According to PBE, the (1 0 0) B2La3N3Ni2 surface [I4/mmm] (thickness t = 3.7 Å) (remark: doubtful) has a density of states within about 0.2 eV of the Fermi level of 0.393 states/eV per atom.
At the PBEsol level, Va_Zr^{×} in HfN2Zr [P-6m2] (36-atom simulation cell) shows a density of states within about 0.4 eV of the Fermi level of 0.258 states/eV per atom.
At the PET-OMat-S (machine-learned potential) level, MnPbTiZn [Pmm2] shows a lowest optical phonon at the zone centre (negative if imaginary) of 62.31 cm⁻¹.
According to HSE06@PBE, the (1 1 0) facet of ZnTe (zinc telluride) [F-43m] (thickness t = 6.6 Å) has an electron affinity of 3.39 eV. In experiments on ZnTe (F-43m), the electron affinity is 3.5 eV (300 K).
According to PBEsol, the (10-10) hcp palladium surface (thickness t = 11.8 Å) has a surface energy of 1.71 J/m2. Measurements on Pd (fcc, Fm-3m) find a mean surface energy of 2.1 J/m².
At the r2SCAN+SOC level, a two-dimensional crystal of In4SSeTe2 [Pm] (2L) shows an electron affinity of 4.27 eV.
At the r²SCAN level, a sheet of C [Fmmm] (2 layers) shows a work function of 4.24 eV. In the lab, C (graphene, P63/mmc) shows a work function of 4.34 eV (monolayer, film).
At the PET-OMat-S (machine-learned potential) level, HfGa [P-6m2] shows an energy of formation of -0.27 eV/atom.
According to MACE-MPA-0 (machine-learned potential), Ga_Mg (site 2 of 2) in CdMg3O4 [P-4m2] (1 out of 12) has a substitution energy of 1.51 eV.
At the SevenNet-l3i5 (machine-learned potential) level, the (1 0 0) facet of NbAs2 (niobium diarsenide) [C2/m] (thickness t = 16.3 Å) shows a surface energy of 1.30 J/m2.
According to HSE03, the (1 0 0) O6SnSr2Zr surface [P4/mbm] (thickness t = 5.8 Å) has a calculated band gap of 3.92 eV.
According to LDA, the (001) surface of FeB [Pnma] (5.9 Å film) (remark: doubtful) has a density of states within about 0.2 eV of the Fermi level of 0.649 states/eV per atom and a spin polarisation near the Fermi level of -42.96 %.